Q: What does rSCAN give for Fe2PtPdSiGe in P4mm ((2,2) superlattice)?
A: The near-Fermi-level density of states (DOS, window half-width ≈ 0.4 eV) is 0.527 states/eV per atom, the electron spin polarization in an energy window around E_F is -63.16 % and the largest on-site spin moment is 2.238 μ_B.

Task: estimate the PET-OMat-S (machine-learned potential) result for Ca2La2Zn2Al in R-3m ((2,2) superlattice).
Answer: G_VRH 10.25 GPa, E_Hill 27.58 GPa, C11 51.21 GPa, C12 23.79 GPa, C13 14.74 GPa and C33 59.43 GPa

Task: estimate the GGA-PBEsol result for BaSrCaIn2Sb4 in P21/m ((2,2) superlattice).
Answer: theoretical energy band gap 0.00 eV

Q: What does GGA-PBEsol give for ScNbCN in P-3m1 ((4,4) superlattice)?
A: The atomic volume is 11.1 A^3/atom.

Q: What does vdW-DF give for BaCaSi4 in P6/mmm ((1,1) superlattice)?
A: The atomic volume is 24.3 A^3/atom.

Q: What does SCAN give for SnS2 in Fd-3m?
A: The theoretical energy band gap is 1.50 eV.
Measurements on SnS2 (P-3m1) find a band gap of 2.34 eV (indirect absorption edge at 5-300 K).

Q: What does MS-B86bl give for Ti3Sn in Pmmn (remark: doubtful: it includes the strain energy of another functional's geometry)?
A: The formation energy from the elements is -0.34 eV atom⁻¹.

Task: estimate the r²SCAN result for Ba2AlGaSn2H2 in P3m1 (2 + 2 superlattice).
Answer: theoretical energy band gap 0.73 eV

Task: estimate the PET-OMAD-S (machine-learned potential) result for Mg2ZnCdSSe3 in Cm ((1,1) superlattice).
Answer: K_0 52 GPa

Q: What does GGA-PBEsol give for TaNbCr4 in F-43m?
A: The near-Fermi-level density of states (DOS, window half-width ≈ 0.4 eV) is 1.095 states/eV per atom.

Q: What does GGA-PBEsol give for Ti6AlSn in P-6m2 (1 + 1 superlattice)?
A: The K_0 is 124 GPa.

Task: estimate the r²SCAN result for MgTaPtAu in P4mm (1 + 1 superlattice).
Answer: Debye characteristic temperature from elastic data 271.8 K

Q: What does MS2 give for SnPbSb2O4ICl in Cm ((2,2) superlattice)?
A: The atomic volume is 20.0 A^3/atom.

Task: estimate the r²SCAN result for ScSbIn2O6 in R3 ((1,1) superlattice).
Answer: atomic volume 13.1 A^3/atom

Task: estimate the GGA-PBEsol result for Ca2Pd4SnGeSi2 in P4mm ((1,1) superlattice).
Answer: formation energy from the elements -0.77 eV atom⁻¹

Q: What does SOGGA give for BaLa2O2 in I4/mmm?
A: The formation energy from the elements is -2.22 eV atom⁻¹.